Computed values

HSE06 hybrid DFT predicts that wurtsalt ZnZrN2 [P3m1, #156] has a computed energy gap of 3.15 eV.

HSE12 gives trigonal Cd2MgSeTe2 [P3m1, #156] a computed energy gap of 1.66 eV.

GGA-PBEsol gives tetragonal ordered Sc0.875Al0.125N [I4/mmm, #139] a computed energy gap of 0.00 eV.

revPBE0 gives tetragonal BaS3 [P-42_1m, #113] (+1% isotropic strain within the (001) plane) a computed energy gap of 3.26 eV. Experiment gives BaS3 (P-421m) a band gap of 2.51 eV (nanostructure, diffuse reflectance).

r2SCAN+rVV10 gives orthorhombic ScCo2CSi [Fmm2, #42] a computed energy gap of 0.00 eV.

optB86b-vdW gives Mg2VN3 [C2/c] (on the lattice of Mg2TaN3) a computed energy gap of 0.55 eV.

HSE03 gives La4Sc [R-3m] a computed energy gap of 0.00 eV.

HSE06 hybrid DFT predicts that Cd3HgZn2Se6 [P1] has a computed energy gap of 1.36 eV.

DD-r2SCANH gives triclinic Bi5SbO8S [P1, #1] a computed energy gap of 2.90 eV.

r2SCAN meta-GGA predicts that rhombohedral LaZnPO [R-3m, #166] (uniaxial [11-20] strain of -1.5%) has a computed energy gap of 1.43 eV. Measurements on unstrained LaZnPO (P4/nmm) find a band gap of 1.5 eV (approximate).

DSH predicts that monoclinic ordered CdS0.75Te0.25 [Pm, #6] has a computed energy gap of 1.68 eV.

mBEEF predicts that tetragonal Mg2MoPt3 [P4/mmm, #123] has a computed energy gap of 0.00 eV.

GAM gives trigonal MgCd2Te3 [P3m1, #156] a computed energy gap of 0.88 eV.

evGW0@r2SCAN gives orthorhombic CuInSTe [I2_12_12_1, #24] a computed energy gap of 0.42 eV.

GGA-PBEsol predicts that τ-MnAl [P4/mmm, #123] (uniaxial [100] strain of +1%) has a computed energy gap of 0.00 eV.

GGA-PBEsol gives rhombohedral ordered GaP0.75As0.25 [R-3m, #166] a computed energy gap of 0.00 eV. In experiments on GaP0.75As0.25 (alloy, F-43m), the band gap is 2.12 eV (300 K, indirect, single-crystal epitaxial film, optical measurement).

GGA-PBEsol gives Cd3HgS3Te [Cm] (remark: doubtful: the gap is so narrow that the bands may be crossed or inverted) a computed energy gap of 0.03 eV.

HSE06 hybrid DFT predicts that Rb2ZnCl2Br2 [I4/mmm] has a computed energy gap of 4.10 eV.

r2SCAN meta-GGA gives A15 Nb3Ge (uniaxial [110] strain of +1.5%) a computed energy gap of 0.00 eV. In experiments on unstrained Nb3Ge (Pm-3n), the band gap is 0 eV (a metal, no gap).

r2SCAN+SOC gives CdMgPt2Al [I-4m2] a computed energy gap of 0.00 eV.

B3LYP gives monoclinic SrCaSn3O8 [Cm, #8] a computed energy gap of 4.46 eV.

N12 gives NbNiAl2 [Pmmn] (on the lattice of NbNiCu2) a computed energy gap of 0.00 eV.

RS-DDH gives trigonal AgSnGaF6 [P3, #143] (-1.5% isotropic strain within the (0001) plane) a computed energy gap of 6.31 eV.

HSE06 hybrid DFT predicts that Mg3Zn2O5 [I4/mmm] has a computed energy gap of 4.01 eV.

HSE06 hybrid DFT gives TiZn3Ga3 [R-3m] a computed energy gap of 0.00 eV.

CAM-B3LYP gives PbB2Se3S [C2] a computed energy gap of 5.09 eV.

HSE06 hybrid DFT predicts that hexagonal YNi3Cu2 [P6/mmm, #191] (+0.75% isotropic strain within the (0001) plane) has a computed energy gap of 0.00 eV.

AM05 gives tetragonal Sr2CdO3 [I4/mmm, #139] (16 GPa) a computed energy gap of 1.85 eV.

HSE06 hybrid DFT predicts that LuPtP [P-6m2] (on the lattice of YPtP) has a computed energy gap of 0.00 eV.

WC gives tetragonal Zr5Zn [P4/mmm, #123] a computed energy gap of 0.00 eV.

r2SCAN+D4 gives tetragonal SrMgZn5 [I-4m2, #119] a computed energy gap of 0.00 eV.

GGA-PBEsol gives Cd4Al3GaAs4O4 [P1] (on the lattice of Mg4Al3GaAs4O4) a computed energy gap of 0.47 eV.